Computed values

tetragonal ordered In$_{0.5}$Al$_{0.5}$P in I$\bar{4}$2d, tetragonal by revPBE -> formation enthalpy -0.43 eV/atom
sulvanite Cu3NbS4 in P-43m by r2SCANh -> formation enthalpy -0.76 eV/atom
cubic Li$_2$ZnGe in F$\bar{4}$3m, cubic by LAK -> formation enthalpy -0.29 eV/atom
CsBi4Te6 in C2/m by r2SCAN+rVV10, corrected for spin-orbit coupling -> formation enthalpy -0.38 eV/atom
monoclinic CrS in C2/c, monoclinic by SCAN -> formation enthalpy -0.82 eV/atom [measured: formation enthalpy = -155.65 kJ/mol (monoclinic, 298 K)]
monoclinic Bi$_7$O$_5$F$_{11}$ in C2, monoclinic by rVV10 -> formation enthalpy -2.20 eV/atom
Ag4V2O7 in Pbca by PBE+D3 (remark: it relaxed far from the starting structure) -> formation enthalpy -1.26 eV/atom
rhombohedral BiI$_3$ by r2SCAN+rVV10 -> formation enthalpy -0.51 eV/atom [measured: formation enthalpy = -151 kJ/mol (298 K)]
KTP-type KTiO(AsO$_4$) by r2SCAN+D4 -> formation enthalpy -2.38 eV/atom
monoclinic TlGaSe2 in C2/c by r2SCAN+D3 (remark: D3 may have made this false) -> formation enthalpy -0.69 eV/atom
coulsonite (FeV$_2$O$_4$) by optB88-vdW -> formation enthalpy -2.17 eV/atom
hexagonal La$_2$O$_2$S by rev-vdW-DF2 -> formation enthalpy -3.32 eV/atom [measured: formation enthalpy = -1724 kJ/mol (powder, average of compiled experimental values)]
monoclinic NaAsS$_2$ in P2$_1$/c, monoclinic by r2SCAN -> formation enthalpy -0.72 eV/atom
cubic EuO in Fm$\bar{3}$m, cubic by vdW-DF-cx -> formation enthalpy -3.00 eV/atom [measured: formation enthalpy = -589.9 kJ/mol (cubic, 298 K)]
tetragonal GdAg$_2$ in I4/mmm, tetragonal by LDA -> formation enthalpy -0.30 eV/atom
rock-salt NaF in Fm$\bar{3}$m, cubic by BEEF-vdW, with its ensemble's spread -> formation enthalpy -2.87 eV/atom [measured: formation enthalpy = -575.4 kJ/mol (298 K)]